{"formula": "HfS6Se2Sn3", "sg": "P3m1", "case": "neutral point defect Sn_i, calculated in a cell of 36 atoms", "xc": "HSE06+D3(BJ)", "theoretical widest gap near the Fermi level [eV]": 0.603, "theoretical gap between filled and empty levels [eV]": 0.000}
{"formula": "gamma-CuMoO4", "sg": "P-1", "case": "N substituting for O (site 6 of 12), 1 in 24", "xc": "HSE06 hybrid DFT", "remark": "doubtful", "theoretical widest gap near the Fermi level [eV]": 1.007}
{"formula": "CdPbRb2", "sg": "Cmcm", "case": "point defect Bi_Pb, 1/8 substitution", "xc": "HSE06 hybrid DFT", "theoretical widest gap near the Fermi level [eV]": 0.240, "theoretical gap between filled and empty levels [eV]": 0.000}
{"formula": "MgCd2Zn2O5", "sg": "Cm", "case": "Ga substituting for Cd (site 1 of 2), 1 in 10", "xc": "HSE06 hybrid DFT", "theoretical widest gap near the Fermi level [eV]": 1.811, "theoretical gap between filled and empty levels [eV]": 0.000}
{"formula": "BiMnO5V", "sg": "P1", "experimental value": "BiMnO5V (P-1): band gap = 1.8 eV (powder, diffuse reflectance)", "xc": "DFT (PBEsol)", "theoretical widest gap near the Fermi level [eV]": 0.925, "theoretical gap between filled and empty levels [eV]": 0.925}
{"formula": "Zn2InAl3O8", "sg": "R-3m", "case": "Cd substituting for In, 1 in 4", "xc": "r2SCAN meta-GGA", "theoretical widest gap near the Fermi level [eV]": 2.904, "theoretical gap between filled and empty levels [eV]": 0.000}
{"formula": "PtS3Se5Sn3", "sg": "P3m1", "case": "point defect Sb_Sn (site 2 of 3), 1/9 substitution", "xc": "r2SCAN+rVV10", "theoretical widest gap near the Fermi level [eV]": 0.292, "theoretical gap between filled and empty levels [eV]": 0.000}
{"formula": "Pb4GeTe5", "sg": "C2/m", "case": "neutral Pb vacancy (site 2 of 2), 30-atom cell", "xc": "HSE06 hybrid DFT", "theoretical widest gap near the Fermi level [eV]": 1.173, "theoretical gap between filled and empty levels [eV]": 0.000}
{"formula": "CdTe4Zn3", "sg": "P1", "xc": "DFT-LDA", "theoretical widest gap near the Fermi level [eV]": 0.731, "theoretical gap between filled and empty levels [eV]": 0.731}
{"formula": "beta-beryllium oxide", "experimental value": "BeO (wurtzite, P63mc): band gap = 10.5 eV (approximate value)", "xc": "DSH", "theoretical widest gap near the Fermi level [eV]": 11.03, "theoretical gap between filled and empty levels [eV]": 11.03}
{"formula": "Ge2PtS2Te2", "case": "neutral Pt vacancy in a sheet, 35-atom cell", "xc": "HSE06 hybrid DFT", "theoretical widest gap near the Fermi level [eV]": 0.918, "theoretical gap between filled and empty levels [eV]": 0.918}
{"formula": "α-Ga4GeO8", "sg": "C2/m", "case": "Pb substituting for Ga (6-fold site), 1 in 8", "xc": "r2SCAN meta-GGA", "theoretical widest gap near the Fermi level [eV]": 1.713, "theoretical gap between filled and empty levels [eV]": 0.000}
{"formula": "HfO4V", "sg": "C2/m", "case": "point defect Bi_V, 1/6 substitution", "xc": "HSE06 hybrid DFT", "theoretical widest gap near the Fermi level [eV]": 2.398, "theoretical gap between filled and empty levels [eV]": 2.398, "net spin moment of the cell [μB]": 4, "largest spin moment on one atom [μB]": 0.804}
{"formula": "NaBaCoH6", "sg": "F-43m", "case": "Y substituting for Ba, 1 in 4", "xc": "DD-r2SCANH", "remark": "doubtful: differences from other cells or methods may come from unequal k-meshes, smearings or other settings", "theoretical widest gap near the Fermi level [eV]": 4.841, "net spin moment of the cell [μB]": 0.250, "largest spin moment on one atom [μB]": 0.064}
{"formula": "Bi2GeO5", "sg": "Cm", "experimental value": "Bi2GeO5 (orthorhombic, Cmc21): optical gap = 3.35 eV (powder, nanostructure, from absorption edge near 370 nm, nanosheet microflowers, UV-vis diffuse reflectance)", "xc": "HISS", "theoretical widest gap near the Fermi level [eV]": 3.570, "theoretical gap between filled and empty levels [eV]": 3.570}
{"formula": "SeSnTeZn", "sg": "Cm", "xc": "HSE06 hybrid DFT", "theoretical widest gap near the Fermi level [eV]": 0.764, "theoretical gap between filled and empty levels [eV]": 0.764}